Computed values

Calculations on Ti3Hf2Zr3Si8 (Pmm2) with PBEsol (remark: doubtful: it includes the strain energy of another functional's geometry) yield an enthalpy of formation of -0.57 eV per atom.
With PBEsol, we obtain for HfZr3S8 (P-4m2) (remark: doubtful: it includes the strain energy of another functional's geometry) an enthalpy of formation of -1.40 eV per atom.
Calculations on rhombohedral IrRhCo2 (No. 166) with revTPSS (remark: doubtful: it includes the strain energy of another functional's geometry) yield an enthalpy of formation of 0.08 eV per atom.
With PET-OMAD-S (machine-learned potential), we obtain for W2NbC3 (Immm) an enthalpy of formation of -0.08 eV per atom.
With PBE, we obtain for NbCr2Ta3C6 (P3) an enthalpy of formation of 0.02 eV per atom.
With r²SCAN, we obtain for LuRh2InBi (I4mm) (remark: doubtful: it includes the strain energy of another functional's geometry) an enthalpy of formation of -0.36 eV per atom.
Calculations on trigonal In2YAlN4 (No. 156) with PET-MAD-S 1.6 (machine-learned potential) yield an enthalpy of formation of -0.78 eV per atom.
Calculations on Ge4SSe2Te (Pm) with r²SCAN (remark: doubtful: it includes the strain energy of another functional's geometry) yield an enthalpy of formation of -0.14 eV per atom.
Calculations on tetragonal W2N (No. 141) with PBE (remark: doubtful: it includes the strain energy of another functional's geometry) yield an enthalpy of formation of -0.07 eV per atom. Measurements on W2N (face-centred cubic, Fm-3m) find a formation enthalpy of -17.2 kcal/mol.
Calculations on Al3P2As (P3m1) with LDA yield an enthalpy of formation of -0.56 eV per atom.
With SCAN, we obtain for layered hexagonal AlN (P63/mmc before relaxation) an enthalpy of formation of -1.60 eV per atom. Measurements on AlN (hexagonal, P63mc) find a formation enthalpy of -318.6 kJ/mol, or -1.651 eV/atom.
With SevenNet-0 (machine-learned potential), we obtain for monoclinic Sc3FeBC3 (No. 8) an enthalpy of formation of -0.56 eV per atom.
Calculations on LaTe2 (P4/nmm) with TPSS (remark: doubtful: it includes the strain energy of another functional's geometry) yield an enthalpy of formation of -1.48 eV per atom.
With PBE+U, we obtain for monoclinic Mn3Nb4O13 (No. 8) an enthalpy of formation of -2.62 eV per atom.
With PBEsol, we obtain for Y2Sc2GaN5 (R3m) (remark: doubtful: it includes the strain energy of another functional's geometry) an enthalpy of formation of -1.54 eV per atom.
With BLYP, we obtain for monoclinic ZnSnO2 (No. 6) an enthalpy of formation of -1.34 eV per atom.
With r²SCAN, we obtain for ZrTiV2Si4 (Pmm2) an enthalpy of formation of -0.42 eV per atom.
With r2SCAN+D3(BJ), we obtain for tetragonal CdHg3Cl8 (No. 111) (remark: doubtful: it includes the strain energy of another functional's geometry) an enthalpy of formation of -0.87 eV per atom.
With PBEsol, we obtain for tetragonal TiZrO4 (No. 115) an enthalpy of formation of -3.21 eV per atom. Measurements on TiZrO4 (alloy, Pbcn) find a formation enthalpy of -2024 kJ/mol, or -3.496 eV/atom (298.15 K, oxide-melt solution calorimetry).
With MACE-MPA-0 (machine-learned potential), we obtain for Ga4Al3N4As3 (Cm) (remark: doubtful: it relaxed to a cell whose proportions differ from the given one's by over 8%) an enthalpy of formation of -0.48 eV per atom.
Calculations on orthorhombic WReCo2P2 (No. 31) with PBE yield an enthalpy of formation of -0.40 eV per atom.
With vdW-DF-cx, we obtain for orthorhombic GaAl2As2Sb (No. 44) (remark: doubtful: it includes the strain energy of another functional's geometry) an enthalpy of formation of -0.30 eV per atom.
Calculations on tetragonal Ni5Li4Ga (No. 83) with PET-OMat-S (machine-learned potential) yield an enthalpy of formation of -0.05 eV per atom.
Calculations on tetragonal Hf2WC3 (No. 139) with PBEsol yield an enthalpy of formation of -0.63 eV per atom.
Calculations on orthorhombic Fe2CoMnNi4 (No. 47) with PBEsol yield an enthalpy of formation of -0.02 eV per atom.
With PBEsol, we obtain for orthorhombic ScTaO4 (No. 30) an enthalpy of formation of -3.25 eV per atom.
With SevenNet-l3i5 (machine-learned potential), we obtain for hexagonal LaFe3Si2 (No. 191) an enthalpy of formation of -0.50 eV per atom.
With PBE, we obtain for orthorhombic HfGeSi2O8 (No. 47) (remark: doubtful: it includes the strain energy of another functional's geometry) an enthalpy of formation of -2.33 eV per atom.
With PBEsol, we obtain for hexagonal Co3Cu (No. 187) (remark: doubtful: it includes the strain energy of another functional's geometry) an enthalpy of formation of 0.08 eV per atom.
With PBEsol, we obtain for CdSn4SeTe4 (I4mm) (remark: doubtful: it includes the strain energy of another functional's geometry) an enthalpy of formation of -0.29 eV per atom.
With PET-OMAD-S (machine-learned potential), we obtain for hexagonal La5Sn3 (No. 193) (remark: doubtful: it relaxed to a cell whose proportions differ from the given one's by over 8%) an enthalpy of formation of -0.70 eV per atom.
With PET-MAD-S 1.6 (machine-learned potential), we obtain for monoclinic In7GaAs8 (No. 6) an enthalpy of formation of -0.38 eV per atom.